Within PBEsol, the (10-11) surface of Pd3Zn2Al2 [R-3m] (10.8 Å film) is found to have a work function φ of 4.09 eV.

Within r²SCAN, a Ti2Nb2CN3(110) slab [P4mm] (6.5 Å thick) is found to have a work function φ of 2.93 eV.

Al at the Fe position in ZrFeCo4 [F-43m] (1 out of 4) was studied in HSE06, where its density of states N(E) averaged over approximately EF ± 0.4 eV equals 0.402 states/eV per atom, its spin polarization near the Fermi level equals -22.78 %, its total spin magnetic moment of the cell equals 33.32 Bohr magnetons and its maximum site-projected spin moment equals 3.366 Bohr magnetons.

Within PET-OMAD-S (machine-learned potential), Ta4W5 [P-3m1] (remark: without LO-TO splitting) is found to have a highest-frequency Γ mode without LO–TO splitting of 195 cm⁻¹.

cubic perovskite strontium manganite was studied in r²SCAN, where its calculated band gap Eg equals 0.00 eV. Measurements on SrMnO3 (4H hexagonal perovskite, P63/mmc) find a band gap of 2.5 eV (film, UV-Vis transmission).

Within HSE06, a SrAl2Te4(100) slab [I422] (4.1 Å thick) is found to have a nearest-neighbor distance averaged over all atoms of 2.745 Å, a slab thickness between the outermost nuclei of 2.716 Å and a shortest interatomic distance of 2.630 Å.

Within PBEsol+DMFT, Ti6Al2C [Fm-3m] is found to have a long-time d-shell moment in the paramagnet (maximum over sites) of 0.268 Bohr magnetons, a largest instantaneous d-shell magnetic moment of 1.634 Bohr magnetons and a m*/m_band of 1.227.

a TiRuCoAl(110) slab [F-43m] (4.2 Å thick) was studied in r²SCAN, where its nearest-neighbor distance averaged over all atoms equals 2.398 Å, its slab thickness between the outermost nuclei equals 2.181 Å and its shortest interatomic distance equals 2.347 Å.

MgPt6Pd [Fm-3m] was studied in PBEsol, where its density of states N(E) averaged over approximately EF ± 0.4 eV equals 0.974 states/eV per atom.

Within LDA, Cd6STe5 [P3m1] is found to have a calculated gap between the highest occupied and lowest unoccupied levels of 0.170 eV.

Na2ScO6I [R-3] was studied in r²SCAN (remark: doubtful), where its harmonic average of the effective mass of holes over crystal directions equals 3.301 m_e.

Au at the Ni position in MnNi2Zn [Fm-3m] (1 out of 16) was studied in PBEsol, where its substitutional energy equals 0.58 eV.

BaSr5ZrO8 [Immm] was studied in SevenNet-l3i5 (machine-learned potential), where its compression modulus equals 84 GPa.

Zn at the Si position in L21 Co2FeSi (1 out of 8) was studied in r2SCAN+rVV10, where its substitutional energy equals 0.72 eV.

Within HSE06+D3, Hf2ZrS3Se3 [P31m] is found to have a calculated band gap Eg of 1.38 eV.

Within r²SCAN, CoPt3CuNi3 [C2] is found to have a density of states N(E) averaged over approximately EF ± 0.4 eV of 0.852 states/eV per atom, a spin polarization near the Fermi level of -63.89 %, a maximum site-projected spin moment of 2.212 Bohr magnetons and an excess enthalpy over a mechanical mixture of Imm2 CoPt3Ni4 and Imm2 CoPt3Cu4 of 9.276 meV atom⁻¹.

A slab cut parallel to the (010) plane of Sr2Zn3O5 (thickness: approx. 8 Å, indexing: ordered cell, substitution: Hg for outermost Zn) was studied in vdW-DF3-opt1, where its electron affinity (EA) equals 4.12 eV.

Within HSE06, a TiSi3C4(010) slab [Cm] (6.3 Å thick) is found to have a nearest-neighbor distance averaged over all atoms of 1.825 Å, a slab thickness between the outermost nuclei of 4.997 Å and a shortest interatomic distance of 1.765 Å.

Within AM05, a W2Co(101) slab [I4/mcm] (7.4 Å thick) is found to have a density of states N(E) averaged over approximately EF ± 0.2 eV of 1.106 states/eV per atom.

Nb12Al13Co [Cm] (dopants on nearby sites) was studied in r²SCAN, where its density of states N(E) averaged over approximately EF ± 0.4 eV equals 0.555 states/eV per atom.

Within PBEsol, a TiAu2Cu(110) slab [P4/mmm] (6.3 Å thick) (remark: doubtful) is found to have a magnetic moment of 0.02 μ_B/atom.

HfSn2S2Te2Se2 [Cm] was studied in rev-vdW-DF2, where its density of states N(E) averaged over approximately EF ± 0.4 eV equals 0.316 states/eV per atom.

Within PET-OMAD-S (machine-learned potential), Cl substituting for S (site 1 of 2) in Cd5S3Se2 [Immm] (1 in 9) is found to have a substitutional energy of -0.64 eV.

CdSn7O8 [Pmm2] was studied in LDA, where its density of states N(E) averaged over approximately EF ± 0.4 eV equals 0.116 states/eV per atom.

Within LDA, ScMg2Cu2 [P-1] is found to have a volume per atom of 17.6 Å^3/atom.

Within PBEsol, V11Ru [Immm] is found to have a lowest Γ-point phonon frequency excluding acoustic modes (imaginary reported as negative) of 162.0 cm⁻¹.

A neutral Al vacancy (12-fold site) in Ca2Ga2Al5 [P4/mmm] (36-atom cell, from the pure elements) was studied in LDA, where its defect formation enthalpy ΔHf equals 0.53 eV.

Within HSE06, the (11-20) surface of Ca4La [R-3m] (5.7 Å film) is found to have a calculated band gap Eg of 0.00 eV.

Within PBEsol, LiNb3O8 (lithium triniobate) [P2_1/m] (remark: doubtful: it relaxed to a cell whose proportions differ from the given one's by over 8%) is found to have a calculated widest gap in the density of states around EF of 2.677 eV and a calculated gap between the highest occupied and lowest unoccupied levels of 2.677 eV. Experimentally, LiNb3O8 (P21/c) has a band gap of 3.76 eV (powder, diffuse reflectance).

Within HSE06, a Mg2STe(11-20) slab [R3m] (8.5 Å thick) is found to have an ionization potential of 6.24 eV.

Within WC, ZrTi3Pt4Pd8 [I4/mmm] (remark: doubtful: it includes the strain energy of another functional's geometry) is found to have an excess enthalpy over a mechanical mixture of P4/mmm ZrPtPd2 and P4/mmm TiPtPd2 of 4.082 meV atom⁻¹.

Within PET-OMAD-S (machine-learned potential), a Sc2AuGa3(11-20) slab [P3m1] (8.6 Å thick) is found to have an E_surf of 1.40 J/m^2.